{"compound": "Cs2 S1 Se4 Te1 V2", "space_group": "P1", "method": "DFT (PBEsol)", "lowest optical phonon frequency at Γ (imaginary shown as negative) [cm⁻¹]": 32.31}
{"compound": "Ca1 O5 Ti2", "space_group": "C2", "method": "DFT (PBEsol)", "conduction-band effective mass [m₀]": 1.24}
{"compound": "Ba1 Cu1 F4", "space_group": "P4/mbm", "experimental value": "Ba1 Cu1 F4 (Cmc21): volume = 14.46 Å³/atom (diffraction)", "method": "PBE0", "average volume per atom [A^3/atom]": 17}
{"compound": "RbHS", "space_group": "P21/m", "method": "r2SCAN+D4", "static εr": 6}
{"compound": "tetragonal Pt2Si", "system": "+2.4% equibiaxial strain in (100), other strain components zero", "method": "BLYP", "remark": "without LO-TO splitting", "highest-frequency Γ mode without LO–TO splitting [cm⁻¹]": 251}
{"compound": "Cd1 Mg1 S4 Zn2", "space_group": "R3m", "system": "-2.4% [11-20] uniaxial strain", "method": "r2SCAN meta-GGA", "lowest optical phonon frequency at Γ (imaginary shown as negative) [cm⁻¹]": 40.25, "mean clamped-ion dielectric constant": 5.011, "isotropically averaged refractive index n(λ → ∞)": 2.239}
{"compound": "Ga1 Ge1 La1 Y1", "space_group": "C2", "method": "DFT (PBEsol)", "D(E) averaged from about 0.4 eV below to about 0.4 eV above EF [states/eV per atom]": 0.733}
{"compound": "Mo4 Nb3 Ta1", "space_group": "Pmm2", "method": "HSE06 hybrid DFT", "E_f [eV atom⁻¹]": 0.1}
{"compound": "Nb1 S2 Se2 Sn1", "space_group": "P-6m2", "system": "at 1 GPa", "method": "LDA+SOC", "D(E) averaged from about 0.2 eV below to about 0.2 eV above EF [states/eV per atom]": 0.568}
{"compound": "VPt2Se4Te2", "space_group": "C2/m", "method": "r2SCAN+rVV10", "D(E) averaged from about 0.2 eV below to about 0.2 eV above EF [states/eV per atom]": 0.311, "degree of spin polarisation around EF [%]": 33.26, "maximum local spin moment [μB]": 1.772}
{"compound": "Ga1 Li1 S2", "space_group": "I-42d", "method": "r2SCAN+SOC", "conduction-band effective mass [m₀]": 0.37}
{"compound": "GaAl3N4", "space_group": "P-4m2", "system": "-3.6% biaxial strain in the (001) plane", "experimental value": "Al0.75Ga0.25N (alloy, wurtzite, P63mc): band gap = 5.25 eV (film, 300 K, deep-UV photoluminescence)", "method": "HSE06 hybrid DFT", "calculated Eg (direct) [eV]": 4.782}